orthorhombic Al₂O₁₂W₃ by PBE → bulk elastic modulus 63 GPa
UO (Fm-3m) by rev-vdW-DF2 → U spin magnetic moment ms 1.52 μ_B
AlCl₃ (No. 12) by RPBE → lattice constant a 6.127 angstrom, unit-cell edge length b 10.611 angstrom, c-axis length 7.490 angstrom, unit-cell angle β 104.92 ° [measured: a = 5.914, b = 10.234, c = 6.148 Å (diffraction structure refinement, on the paper's own axes)]
Ba₃Se₇Th (No. 44) by revPBE → E_form -1.61 eV per atom
CInTi₂ (No. 194) by optB88-vdW → E_form -0.72 eV per atom
CsCuS6 (P-1) by optB86b-vdW → calculated energy gap 0.79 eV [measured: band gap 2.2 eV]
K₂S₅Sn₂ (No. 15) by LAK → E_form -0.90 eV per atom
beta-BH₄Na (No. 137) by revPBE+D3 → G (polycrystalline average) 13.5 GPa, Young's modulus of a randomly oriented polycrystal 33.8 GPa, aggregate Poisson's ratio 0.250